First-principles data

1. Cd6TiO8 in Fm-3m, pressurized to 6 GPa: DFT (r2SCAN) volume 13.0 Å³ per atom
2. C12H12S4 in P21/c, pressurized to 2 GPa: rVV10 (remark: doubtful: the cell isn't fully relaxed) volume 9.2 Å³ per atom [expt.: C12H12S4 (P21/c) at ambient pressure: volume 10.66 Å³/atom (296 K, diffraction)]
3. TlKS in Pnma: MS-PBEl volume 33.3 Å³ per atom
4. In3Ga5Sb5As3 in Pmm2: vdW-DF2 volume 32.9 Å³ per atom
5. Fe2PtAl3 in P4/mmm, uniaxial strain ∥ [100]: -1%: PET-OMat-S (machine-learned potential) volume 12.6 Å³ per atom
6. MoS2 in P-6m2: GFN1-xTB (tight binding) (remark: doubtful: it relaxed to a cell whose proportions differ from the given one's by over 8%) volume 18.3 Å³ per atom [expt.: MoS2 (R3m): volume 17.61 Å³/atom (diffraction)]
7. Pb2TaNbO7 in Amm2: SevenNet-l3i5 (machine-learned potential) volume 14.7 Å³ per atom
8. ordered Ge2.5Si2.5C2 in R3m: DFT-PBEsol volume 14.9 Å³ per atom
9. C5H5FBrN in P21/m: HSE06+D3 volume 12.5 Å³ per atom
10. stibivanite (Sb2VO5) in C2/c, spin-unpolarized: vdW-DF volume 16.5 Å³ per atom [expt.: Sb2VO5 (C2/c): volume 14.76 Å³/atom (diffraction)]
11. BaFeRhO6 in P312, at 1.5 GPa: DFT (r2SCAN) (remark: doubtful) volume 14.0 Å³ per atom
12. Ag4In3Sb in Cmmm: DFT (r2SCAN) volume 23.0 Å³ per atom